Simulation summary

* Mg1 Pb1 (space group P4/mmm, tetragonal): PBE a-axis lattice constant 3.695 Å, unit-cell edge length c 3.873 Å, mass density 7.272 g/cm3, avg. NN distance rNN 3.252 Å, shortest center-to-vertex distance in the Pb coordination polyhedron 3.252 Å, d_max from Pb to its first coordination shell 3.873 Å
* Hf1 Nb1 O8 Zr2 (space group P-4m2, tetragonal), under 4 GPa: PBEsol mean atomic volume 10.6 Å³ per atom
* Ag8 As1 Sb3 (space group P4mm, tetragonal): SevenNet-l3i5 (machine-learned potential) formation energy 0.06 eV per atom
* WSe2 (tungsten(IV) selenide) (space group P63/mmc, hexagonal), lattice parameters set to WS2 values: LDA computed direct gap Eg,dir 1.327 eV; vs observed: unstrained WSe2 (2H, P63/mmc): smallest direct gap = 1.71 eV (77 K, A exciton transition energy, exciton binding not added)
* Mg1 O2 Zn1 (space group R-3m, rhombohedral), uniaxially strained by +1% along [0001]: PBEsol low-frequency dielectric constant 16.8
* Cd4 Se1 Te5 Zn2 (space group Pmm2, orthorhombic), +2.4% biaxial strain parallel to (010): SevenNet-0+D3(BJ) (machine-learned potential) mean atomic volume 32.0 Å³ per atom
* B1 Sc3 Sn1 (space group Pm-3m, cubic), lattice parameters set to Sc3BPb values: PBE avg. NN distance rNN 2.536 Å, mean distance between the tin site and the 12 closest atoms 3.312 Å
* O6 Pb1 Sr2 Zr1 (space group P4/m, tetragonal): MACE-MPA-0 (machine-learned potential) bulk modulus K 126 GPa
* C6 Nb1 Ta5 (space group P-3m1, trigonal): PET-OMAD-S (machine-learned potential) stiffness matrix element C44 203.6 GPa, isotropic Poisson ratio (VRH) 0.285, polycrystalline longitudinal sound velocity 6.103 km/s, transverse wave speed cT in a polycrystalline solid 3.346 km/s, elastic-constant Debye temperature TD 500.0 K
* Ga3 In1 N2 Sb2 (space group R3m, rhombohedral): PET-MAD-S 1.6 (machine-learned potential) mean atomic volume 20.5 Å³ per atom
* Fe1 Se2 Te2 V1, 2D sheet, lattice parameters set to FeVS2Te2 values: PBE (remark: doubtful) E_vac − EF 4.04 eV
* Au1 F5 K2 (space group Cmcm, orthorhombic): LDA formation energy -2.13 eV per atom
* In3AlO6 (space group R3): HSE06@PBE computed E_gap 3.33 eV
* In2O3 (indium sesquioxide) (space group C2/m, monoclinic): PET-MAD-S 1.6+D3(BJ) (machine-learned potential) mean atomic volume 13.1 Å³ per atom; vs observed: In2O3 (R-3c): volume = 12.61 Å³/atom (diffraction)
* NaBiTi2O6 (NBT) (space group P4mm, tetragonal), +1% biaxial strain parallel to (001): r²SCAN hole effective mass (harmonic mean over directions) 1.558 m_e
* Ga4P3As (space group P-4m2), -2.4% biaxial strain in the (001) plane: GW (G₀W₀@PBEsol) computed E_gap 1.61 eV; vs observed: GaP0.75As0.25 (alloy, F-43m): band gap = 2.12 eV (300 K, indirect, single-crystal epitaxial film, optical measurement)
* Hf1 La4 O12 Zr2 (space group R-3, rhombohedral): PBE hole effective mass (harmonic mean over directions) 1.116 m_e
* Au1 Fe1 O1 S1 (space group R3m, rhombohedral), +2.4% equibiaxial strain in (0001), other strain components zero: r²SCAN total magnetic moment per atom 0.55 μ_B/atom
* Si9 Sn1 (space group I-4m2, tetragonal): WC computed E_gap 0.17 eV
* ScTaO4 (space group I-4m2): AM05 formation energy -3.15 eV per atom
* TaS2 (tantalum(IV) sulfide), 2D sheet: PBE frequency of the lowest Γ-point optical mode (negative values denote imaginary frequencies) 211.2 cm^-1
* Mo1 Se1 Te1 (space group P21/m, monoclinic): LDA density of states N(E) averaged over approximately EF ± 0.4 eV 0.366 states/eV per atom
* Cd2 S1 Se1 (space group P-6m2, hexagonal), +1.2% biaxial strain parallel to (0001): PBEsol+D3(BJ) strain energy 2.232 meV per atom, average in-plane stress (tensile positive) 1.414 GPa
* As1 Ca1 Cl1 Mg1 (space group Pmm2, orthorhombic): r²SCAN mean atomic volume 24.3 Å³ per atom